Computed values

DFT (PBE) predicts that Ti2Ni2GeSi3 (Pm) (+3% biaxial strain in the (001) plane) has a volume of 15 Å^3/atom. DFT-LDA gives Ag3LiH4F8 (No. 166) a volume of 12 Å^3/atom. PET-OMat-S (machine-learned potential) predicts that TiZrSiGe (No. 47) has a volume of 17 Å^3/atom. DFT (PBE) gives NdFe3Ni2Zn (P63/mmc) a volume of 15 Å^3/atom. DFT (PBEsol) predicts that Al4NiIrRu2 (No. 166) has a volume of 13 Å^3/atom. DFT (PBE) gives Mn4ZrP2 (No. 136) a volume of 12 Å^3/atom. r2SCAN meta-GGA predicts that WVO5 (No. 31) (+2.4% biaxial strain in the (001) plane) has a volume of 13 Å^3/atom. DFT (PBEsol) predicts that AlGa2N3 (No. 156) (-1.6% biaxial strain in the (10-10) plane) has a volume of 11 Å^3/atom. DFT-LDA predicts that ZnGeO2 (No. 129) has a volume of 12 Å^3/atom. As measured, Zr3GeO8 (I-42m) has a volume of 10.91 Å³/atom (diffraction). rigid-ion Morse (force field) gives Zr3GeO8 (No. 25) (remark: doubtful: it relaxed to a cell whose proportions differ from the given one's by over 8%) a volume of 11 Å^3/atom. PBE+U predicts that GdCo2Sn4 (Pnma) has a volume of 20 Å^3/atom. DFT-LDA gives Al4TeSeS2 (No. 6) a volume of 25 Å^3/atom. DFT (PBE) predicts that Cd3SSe2 (P3m1) has a volume of 29 Å^3/atom. PET-OMat-S (machine-learned potential) predicts that RuMn (No. 221) has a volume of 13 Å^3/atom. Measurements on HfO2 (P21/c) find a volume of 11.53 Å³/atom (diffraction). SevenNet-l3i5+D3(BJ) (machine-learned potential) gives hafnium oxide (No. 180) a volume of 25 Å^3/atom. PET-OMAD-S+D3(BJ) (machine-learned potential) predicts that Ga2PBr (No. 160) has a volume of 24 Å^3/atom.